In experiments on ScPd (Pm-3m), the formation enthalpy is -178 kJ/mol (give or take 0.023, by direct synthesis calorimetry). We ran MS-PBEl on ScPd in Cmcm (remark: doubtful: it includes the strain energy of another functional's geometry) and found that its ΔH$_f$ is -0.90 eV/atom.
We ran HSE06 on Sc3RhAl3Sn2 in P-62m (remark: doubtful: it includes the strain energy of another functional's geometry) and found that its ΔH$_f$ is -0.83 eV/atom.
We ran r²SCAN on NiCO$_5$ in P1 (remark: doubtful: it includes the strain energy of another functional's geometry) and found that its ΔH$_f$ is -0.82 eV/atom.
When Sr$_2$LaLuF$_{10}$ (strontium lanthanum lutetium fluoride) in C2 is calculated with r²SCAN, the ΔH$_f$ is -4.36 eV/atom.